First-principles data

1. Al₂Ga₂InAs₅ (space group #119), ε_[110] = +1.5%, uniaxial: SevenNet-0 (machine-learned potential) (remark: without LO-TO splitting) highest zone-center phonon 324 cm-1
2. Ba2IrZnN (space group P4/mmm), -1% uniaxial strain along [110]: r2SCAN (remark: without LO-TO splitting) highest zone-center phonon 790 cm-1
3. AlPtTa (space group #216): LDA (remark: without LO-TO splitting) highest zone-center phonon 295 cm-1
4. MnLaSi₂ (space group #63): SevenNet-0 (machine-learned potential) (remark: without LO-TO splitting) highest zone-center phonon 347 cm-1
5. barium nitride hydride (space group #164): r2SCAN (remark: without LO-TO splitting) highest zone-center phonon 694 cm-1
6. ZrCd₂O₄ (space group #55), in the Ca₂ZrO₄ lattice: PBEsol (remark: without LO-TO splitting) highest zone-center phonon 601 cm-1
7. BiSbSSe₂ (space group #156), in the InSbSSe₂ lattice: rVV10 (remark: without LO-TO splitting) highest zone-center phonon 223 cm-1
8. GeSi₂C₂Sn (space group #156): PBEsol (remark: without LO-TO splitting) highest zone-center phonon 754 cm-1
9. Zn₃Ca₂ (space group #164): PET-OMat-S (machine-learned potential) (remark: without LO-TO splitting) highest zone-center phonon 205 cm-1
10. MgCdInBi (space group Pmmm), -0.8% uniaxial strain along [001]: vdW-DF-C09 (remark: doubtful: the differences between the cells may be largely numerical noise or rounding; without LO-TO splitting) highest zone-center phonon 193 cm-1
11. copper nitride (space group #221), +2.4% biaxial strain parallel to (110): MACE-MPA-0 (machine-learned potential) (remark: without LO-TO splitting) highest zone-center phonon 608 cm-1 [expt.: Cu3N (cubic anti-ReO3, Pm-3m): highest zone-centre phonon 629.1 cm⁻¹ (film, FTIR reflectivity and transmissivity)]
12. TiCu₂Cl₆ (space group #146): HSE06+D3(BJ) (remark: without LO-TO splitting) highest zone-center phonon 341 cm-1
13. SnInAgTe₃Se (space group #1): HSE06 (remark: without LO-TO splitting) highest zone-center phonon 217 cm-1
14. Ir₂CaAs₂ (space group #139), in the SrIr₂As₂ lattice: PBEsol (remark: without LO-TO splitting) highest zone-center phonon 256 cm-1
15. Sc3InN4 (space group Pmmm), +2.4% biaxial strain in the (010) plane, other dimensions held: PET-OMat-S+D3(BJ) (machine-learned potential) (remark: without LO-TO splitting) highest zone-center phonon 544 cm-1
16. ZnMg₃Te₄ (space group #215), +4.5% biaxial strain parallel to (111), zero out-of-plane strain: r2SCAN (remark: without LO-TO splitting) highest zone-center phonon 250 cm-1